{"formula": "rhombohedral Sb₂Se₃", "xc": "PBE+D3(BJ)", "volume [Å³ per atom]": 26.2, "expt.": "Sb2Se3 (Pnma): volume = 26.92 Å³/atom (diffraction)"}
{"formula": "Mo₂Ti₂SeTe₇", "sg": "P3m1", "case": "biaxial ε_∥ = -0.8%, (0001) plane", "xc": "rev-vdW-DF2", "strain normal to the (0001) plane [%]": 0.850}
{"formula": "cinnabar (HgS)", "xc": "LDA (VWN)", "hole mass (harmonic mean over directions) [m_e]": 0.853}
{"formula": "strontium calcium tin oxide (SrCaSn₂O₆)", "sg": "P4/mmm", "xc": "HSE06", "calculated band gap [eV]": 3.35}
{"formula": "cobalt zinc telluride (CoZnTe₂)", "sg": "P3m1", "case": "biaxial ε_∥ = -0.75%, (112̄0) plane", "xc": "MACE-MPA-0 (machine-learned potential)", "energy relative to the unstrained cell [meV/atom]": 0.608, "mean in-plane stress, positive in tension [GPa]": -0.489}
{"formula": "ZnGePAs", "sg": "I2₁2₁2₁", "xc": "LDA", "calculated band gap [eV]": 0.73}
{"formula": "tantalum titanium selenide (TaTiSe₄)", "sg": "P3̄m1", "xc": "PBE+D3(BJ)", "volume [Å³ per atom]": 21.2}
{"formula": "ordered InSe₀.₅S₀.₅", "sg": "R3m", "xc": "PET-MAD-S 1.6+D3(BJ) (machine-learned potential)", "volume [Å³ per atom]": 27.8}